DFT results

α-magnesium | DFT-LDA | volume per atom: 21.6 Å3/atom [experimental value: volume = 23.79 Å³/atom (diffraction)]
Cr₄S₃Se₃ (R3, #146), +0.8% uniaxial strain along [0001] | DFT (PBE) | largest local magnetic moment (spin contribution): 3.172 Bohr magnetons
In₂GaNAs₂ (Imm2, #44) | DFT (PBEsol) | formation energy per atom: -0.01 eV atom⁻¹
HfW₂MoN₄ (P-6m2, #187) | DFT (PBEsol) | density of states within about 0.2 eV of the Fermi energy: 0.387 states/eV per atom
SiO₂ (silica) (Ima2, #46), +1% biaxial strain in the (001) plane | Tersoff (force field) | energy relative to the unstrained structure: 1.484 meV per atom | avg. in-plane stress (+ = tension): 1.266 GPa
Sn₂STe (Cm, #8), -1% uniaxial strain along [100] | PW91 | energy relative to the unstrained structure: 0.566 meV per atom | uniaxial stress σ (positive in tension): -0.210 GPa
Nb2O5 (Pmmn) | HSE06@PBE | theoretical band gap: 4.18 eV [experimental value: Nb2O5 (amorphous): band gap = 3.4 eV]
B1 germanium carbide | DFT (PBEsol) | density of states within about 0.2 eV of the Fermi energy: 0.415 states/eV per atom | mean Fermi speed: 6.959 10⁵ m/s | G_VRH: 119.7 GPa | aggregate Young's modulus Y (VRH): 295.8 GPa | elastic stiffness constant C11: 318.1 GPa | elastic stiffness constant C12: 121.2 GPa
MoSe₂ (molybdenum diselenide), atomically thin sheet, +3% biaxial strain in its plane | GFN1-xTB (tight binding) | softest optical mode frequency at q = 0 (negative if unstable): 133.4 cm⁻¹
HfNbO₄ (Pmn2₁, #31) | r2SCAN meta-GGA | density of states within about 0.4 eV of the Fermi energy: 0.474 states/eV per atom
Ga₆N₅P (P-6m2, #187) | PBE+D3(BJ) | formation energy per atom: 0.23 eV atom⁻¹
CdZnS₂ (P-4m2, #115), on the lattice of CdZnSe2 | DFT-LDA | B_0: 38 GPa
RuCuBC (Amm2, #38) | DFT-LDA | volume per atom: 8.8 Å3/atom
BaBi₂Pb (P4/mmm, #123) | PET-OMat-S (machine-learned potential) (remark: without LO-TO splitting) | highest optical phonon frequency at Γ: 105 cm⁻¹
A15 triniobium aluminide (Pm-3n, #223), +0.5% biaxial strain in the (110) plane | r2SCAN meta-GGA | density of states within about 0.2 eV of the Fermi energy: 1.334 states/eV per atom | avg. in-plane stress (+ = tension): -0.190 GPa
Na3OCl (Pm-3m), -1% biaxial strain in the (001) plane | r2SCAN meta-GGA | softest optical mode frequency at q = 0 (negative if unstable): 80.42 cm⁻¹ | orientationally averaged electronic relative permittivity ε_r,∞: 2.656 | long-wavelength index of refraction (isotropic average): 1.630 | double refraction (n_e − n_o): 0.003
AlSb (F-43m) | DFT-LDA | G_VRH: 29.66 GPa | aggregate Young's modulus Y (VRH): 75.65 GPa | elastic stiffness constant C11: 83.46 GPa | elastic stiffness constant C12: 42.49 GPa | elastic stiffness constant C44: 38.00 GPa [experimental value: shear modulus = 31.9 GPa, Young's modulus = 83 GPa (polycrystal, 298 K), C11 = 87.7 GPa, C12 = 43.4 GPa (cubic), C44 = 41.6 GPa (cubic ZnS structure)]
Cd2SSe (R-3m) | DFT (PBEsol) | volume per atom: 21.1 Å3/atom
Sc2TlBi3 (P-6m2) | PET-OMat-S (machine-learned potential) | G_VRH: 4.49 GPa | aggregate Young's modulus Y (VRH): 12.88 GPa | elastic stiffness constant C11: 40.72 GPa | elastic stiffness constant C12: 36.55 GPa | elastic stiffness constant C13: 26.46 GPa | elastic stiffness constant C33: 40.35 GPa
W₃VS₇Se (P3m1, #156) | DFT (PBEsol) | density of states within about 0.4 eV of the Fermi energy: 0.207 states/eV per atom | spin polarization ratio near the Fermi energy: -10.70 % | largest local magnetic moment (spin contribution): 0.330 Bohr magnetons
Si3Ge3N8 (R3), +4.5% uniaxial strain along [0001] | PBE+D3(BJ) | energy relative to the unstrained structure: 25.11 meV per atom | uniaxial stress σ (positive in tension): 16.49 GPa
anti-Ruddlesden-Popper Sr₄P₂O (I4/mmm, #139), +1.5% biaxial strain in the (001) plane | PBE+D3 | direction-averaged hole mass m_h (harmonic mean): 0.533 m0 | energy relative to the unstrained structure: 4.194 meV per atom | avg. in-plane stress (+ = tension): 1.639 GPa
LaNi₃Sn₂ (P6/mmm, #191) | WC | density of states within about 0.2 eV of the Fermi energy: 1.029 states/eV per atom
LaYAl₂O₆ (R32, #155), -2.4% biaxial strain in the (0001) plane | HSE06@PBE | theoretical minimum vertical band gap: 6.475 eV
Mg₃Zn₅SSe₇ (Pm, #6), +3% biaxial strain in the (010) plane, other dimensions held | PBE0@PBE | theoretical band gap: 2.93 eV
MnFePdCo (P4mm) | PET-OMat-S (machine-learned potential) | softest optical mode frequency at q = 0 (negative if unstable): 128.5 cm⁻¹
YGa₃Al₄N₈ (Pm, #6) | PET-MAD-S 1.6 (machine-learned potential) | softest optical mode frequency at q = 0 (negative if unstable): 94.52 cm⁻¹
Zr₂Se₃S, atomically thin sheet, -1.5% biaxial strain in its plane | MS2 | EA: 5.27 eV
In₅P₄Sb (R3m, #160), +1% biaxial strain in the (11-20) plane | PET-OMat-S (machine-learned potential) | energy relative to the unstrained structure: 1.881 meV per atom | avg. in-plane stress (+ = tension): 1.025 GPa
NbMoN₂ (P-3m1, #164) | DFT (PBEsol) | mass density: 8.844 g/cm^3 | mean nearest-neighbour (NN) spacing: 2.177 angstrom | cell parameter a: 2.868 angstrom | length of lattice vector c: 5.716 angstrom | mean bond length between the Nb site and its 6 nearest neighbours: 2.207 angstrom
Mg₅ZnO₆ (Cmmm, #65), at 5 GPa | DFT (PBEsol) (remark: without LO-TO splitting) | highest optical phonon frequency at Γ: 577 cm⁻¹
Ge₂Sc₂S₂Te₃ (Cm, #8) | DFT-LDA (remark: doubtful) | direction-averaged hole mass m_h (harmonic mean): 0.380 m0